DFT results

[r²SCAN+rVV10] AgSnTe2 (silver tin telluride) (#166), (10-14) surface plane: surface energy per unit area = 0.45 J m-2
[r²SCAN+rVV10] La3Sb2S (#70): E_f = -1.80 eV/atom
[HSEsol] Zn8GeSi7Sb16 (#82): V/N = 26.9 Å³ per atom
[r2SCAN] Hf15SnO32 (hafnium tin oxide) (#229): V/N = 10.7 Å³ per atom
[r²SCANh] Y17Ir6SbO36 (#1): V/N = 13.4 Å³ per atom
[the study of adsorption in HSE06+D4 (starting from r²SCAN+rVV10's structures)] AgHg2BSe4 (I-4), (110) surface: ΔE_ads(CO) at the HSE06-D4 level = -0.47 eV
[r²SCAN+rVV10] Ag2MgSiSe4 (#7): E_f = -0.60 eV/atom
[r2SCAN] ScIrGe (scandium iridium germanide) (#62): V/N = 16.7 Å³ per atom
[r²SCAN+rVV10] Sn2Sb2Se5 (#164), neutral Se vacancy, selenium-rich environment: energy of formation = 1.56 eV
[HSE06] MgSnN2 (R-3m): computed energy gap = 3.15 eV; vs observed: MgSnN2 (alloy, Fm-3m): band gap 2.3 eV
[r²SCAN+U] MgMnTi2O6 (magnesium manganese titanium oxide) (#146): E_f = -3.04 eV/atom
[r2SCAN] HfZr2N (hafnium zirconium nitride) (#36), dilute Nb solute: dilute heat of solution of Nb = 0.46 eV, enthalpy of dissolution per Nb atom at saturation = 0.46 eV, ΔV per Nb atom = -4.3 Å3
[r2SCAN] Sc3HfN4 (scandium hafnium nitride) (#65): V/N = 11.4 Å³ per atom
[HSE06] Cs3(SeH)Se (P21/c): computed min. direct gap = 2.89 eV, computed E_gap with SO coupling = 2.69 eV
[G₀W₀@r²SCAN (with r²SCAN's spin-orbit coupling added)] Ga2Se5 (gallium selenide) (#12): computed lowest direct G₀W₀ quasiparticle gap including SOC = 2.18 eV, lowest direct bandgap relative to the fundamental bandgap (one-shot GW with spin-orbit interaction) = 0.38 eV
[r2SCAN] intermetallic ReMnIr6 (#123): shear modulus G = 212 GPa, Young's modulus = 522 GPa
[r2SCAN] ScHf5N6 (scandium hafnium nitride) (#12), interstitial B (remark: with one N atom pushed out of its site): binding energy for single-B insertion = -3.38 eV, volume change on inserting one B atom = 13.8 Å3
[r2SCAN] DyRhH2 (P4/mmm): E_f = -0.69 eV/atom
[r2SCAN] Hf3Zr2N4 (hafnium zirconium nitride) (#12): V/N = 13.1 Å³ per atom
[r2SCAN] Cs3AuSi4 (cesium gold silicide) (#59), (010) surface plane: ionization potential (IP) = 0.90 eV
[r2SCAN] Zr2TiO6 (zirconium titanium oxide) (#60): B0 = 180 GPa
[r²SCAN+rVV10] HfTeS (#156): density = 7.05 g cm⁻³, ΔE vs. competing phases = 20 meV atom⁻¹, atomization energy per atom = 5.47 eV/atom, Fermi-level density of states = 0.04 per eV per atom
[PBEsol] Li5As4 (lithium arsenide) (#12), interstitial O: binding energy for single-O insertion = 2.39 eV, volume change on inserting one O atom = 8.1 Å3, change in total magnetic moment of the cell on adding one O atom = 0.00 μB
[r²SCAN+rVV10] MnRh2O4 (manganese rhodium oxide) (#227): B0 = 196 GPa
[r²SCAN+rVV10] LaP7 (lanthanum phosphide) (#14), (011) surface plane: surface energy per unit area = 0.87 J m-2
[r2SCAN] Mg2Si2AsP3 (#5): V/N = 21.4 Å³ per atom
[r2SCAN] KSnO(AsO4) (#33), (101) surface plane (remark: may be polar): surface energy per unit area = 1.04 J m-2
[r2SCAN] W2Al3Ge (tungsten aluminum germanide) (#5), (001) surface plane: surface energy per unit area = 1.97 J m-2
[band alignment in G0W0 (on r²SCAN's bands)] CdZn4S5 (I-4), (132) surface: G₀W₀ ionisation potential (IP) = 7.32 eV
[HSE06] Zr2N2S (#194): magnetization M = 0.00 μ_B/atom
[r²SCANh] CuAlTe2 (I-42d): computed energy gap = 2.29 eV; vs observed: band gap 2.06 eV
[r2SCAN] IrPSe (100) (#198): ionization potential (IP) = 5.26 eV